Calculated properties

Np [Im3̄m, #229] by r²SCAN → density of states within about 0.2 eV of the Fermi level 3.239 states/eV per atom, mean Fermi velocity 3.008 10⁵ m/s
Hf2MnNi2 [Immm] by SCAN → density of states within about 0.2 eV of the Fermi level 0.907 states/eV per atom, spin polarisation near the Fermi level -9.12 %, largest spin moment on one atom 3.560 μB
In₂Te [P6₃/mmc, #194], with the lattice vectors of In₂Se by HSE → density of states within about 0.2 eV of the Fermi level 0.370 states/eV per atom
FeNb₂TeS₅ [Cm, #8] by HSE → density of states within about 0.2 eV of the Fermi level 0.080 states/eV per atom, largest spin moment on one atom 2.698 μB
L12 TiIr₃ [Pm3̄m, #221], P = 8 GPa by MS-B86bl → density of states within about 0.2 eV of the Fermi level 0.635 states/eV per atom, mean Fermi velocity 5.003 10⁵ m/s
V₄CrCo₃ [P4/mmm, #123], (001) biaxial strain, ε = +2% by mBEEF → density of states within about 0.2 eV of the Fermi level 0.652 states/eV per atom, spin polarisation near the Fermi level 64.98 %, largest spin moment on one atom 1.418 μB
CoNiAuAgSn₄ [Cm, #8] by optB88-vdW → density of states within about 0.2 eV of the Fermi level 0.571 states/eV per atom
Ba₂CdReO₆ [Fm3̄m, #225] by AM05 → density of states within about 0.2 eV of the Fermi level 0.523 states/eV per atom, spin polarisation near the Fermi level 75.37 %, largest spin moment on one atom 0.712 μB
B2 FeRh [Pm-3m] by GGA-PBEsol → density of states within about 0.2 eV of the Fermi level 1.068 states/eV per atom, mean Fermi velocity 3.098 10⁵ m/s, spin polarisation near the Fermi level -77.82 %, shear modulus (Hill average) 87.17 GPa, Young's modulus (Hill average) 231.5 GPa, elastic constant C11 292.9 GPa; vs observed: Young's modulus = 170 GPa (measured Young's modulus)
La2Cr2CSi2 [I4/mmm], at 4 GPa by BLYP → density of states within about 0.2 eV of the Fermi level 0.869 states/eV per atom
CoPtPd₂ [I4̄m2, #119] by r²SCAN → density of states within about 0.2 eV of the Fermi level 1.052 states/eV per atom, mean Fermi velocity 2.810 10⁵ m/s, spin polarisation near the Fermi level -55.74 %, shear modulus (Hill average) 70.68 GPa, Young's modulus (Hill average) 189.2 GPa, elastic constant C11 258.1 GPa
tetragonal perovskite SrRuO₃ [I4/mcm, #140] by vdW-DF-C09 → density of states within about 0.2 eV of the Fermi level 0.592 states/eV per atom, spin polarisation near the Fermi level -15.61 %, largest spin moment on one atom 1.006 μB; vs observed: SrRuO3 (Pnma): ordered moment = 1.4 μB (for Ru, neutron powder diffraction)
MnAl [Pm3̄m, #221], +1.5% axial strain along [111] at fixed cross-section by TM → density of states within about 0.2 eV of the Fermi level 0.980 states/eV per atom, mean Fermi velocity 2.737 10⁵ m/s, spin polarisation near the Fermi level -80.47 %, largest spin moment on one atom 1.915 μB, energy relative to the unstrained cell 2.210 meV/atom, uniaxial stress, positive in tension 5.176 GPa; vs observed: unstrained MnAl (τ, P4/mmm): ordered moment = 1.94 μB (for Mn)
Ti₂ZrRuN₄ [P6̄m2, #187] by r²SCAN → density of states within about 0.2 eV of the Fermi level 0.723 states/eV per atom
Re₃Si [Pm3̄n, #223] by GGA-PBEsol → density of states within about 0.2 eV of the Fermi level 0.927 states/eV per atom
Cd₂LaAuTe₄ [P2/m, #10] by GGA-PBEsol → density of states within about 0.2 eV of the Fermi level 0.259 states/eV per atom